NaNO2 [Imm2], (100) surface, 8.9 Å film | HSE06 | computed smallest direct gap 4.375 eV [measured: bulk NaNO2 (Imm2): optical gap = 3.14 eV (293.15 K, optical absorption edge)]
D022 Al3V, indium-on-aluminum substitution (site 1 of 2), substituted fraction x = 1/27 | vdW-DF (remark: doubtful: it includes the strain energy of another functional's geometry) | ΔE_sub 1.51 eV
NaBeAs [P63/mmc], B substituting for Be, 1 in 8 | r2SCAN | ΔE_sub 2.04 eV
Ge3Si2Sn [I-4m2, no. 119], neutral tin antisite on the germanium site (next to 2 Si and 2 Sn), cell size N_atoms = 30 | HSE06@PBE | computed maximum gap around the Fermi energy 0.664 eV | computed gap between the highest occupied and lowest unoccupied levels 0.664 eV